TiSiC2 [P63mc] | rSCAN | computed smallest direct gap: 1.193 eV
IrPtGeSi [Pm], +1.5% equibiaxial strain in (001) | BLYP | average DOS within approximately ±0.2 eV of the Fermi level: 0.178 states/eV per atom
BaPI [Cc], -2.4% equibiaxial strain in (100) | SevenNet-l3i5 (machine-learned potential) (remark: doubtful: it relaxed to a cell whose proportions differ from the given one's by over 8%) | ΔE vs. the undeformed cell: 3.564 meV/atom | average in-plane stress (tensile positive): -0.628 GPa
GeC [P63mc], on the lattice of SiC | DFT-PBEsol | min. optical phonon freq. at Γ (imag. as negative): 117.7 1/cm | average high-frequency dielectric constant: 7.327 | directionally averaged long-wavelength refractive index: 2.707 | ne − no: 0.037
Na2Li6MnO6 [P63cm] | DFT-r2SCAN | total magnetic moment per atom: 0.0 μB/atom
MgAl2O4 spinel, at 10 GPa | HSE06@PBE | computed VBM–CBM gap: 7.6 eV
PbGe3Se4 [Pm] | GLLB-SC | harmonic average of the effective mass of holes over crystal directions: 0.504 m₀
Bi2Se3 [Pnma], at 3 GPa | PET-OMAD-S (machine-learned potential) | cell volume per atom: 26 Å^3/atom [lab value: Bi2Se3 (Pnma) at ambient pressure: volume = 28.11 Å³/atom (diffraction)]
SrNiC2O6 [R-3m] | DFT-r2SCAN | total magnetic moment per atom: 0.0 μB/atom
Fe2Co3Ag3 [P4mm] | EAM (force field) | Hill shear modulus: 49.08 GPa | VRH Young's modulus: 131.7 GPa | c11: 195.5 GPa | c12: 93.54 GPa | c13: 126.9 GPa | c33: 159.8 GPa
Ga4TeSeS2, 2D form | PBE0@PBE (remark: doubtful) | E_vac − E_CBM: 3.5 eV
defect chalcopyrite CdGa2Se4 [I-4] | DFT-r2SCAN | me*: 0.17 m₀ [lab value: electron mass = 0.14 m_e (single crystal, 13 K, analysis of measured exciton spectra)]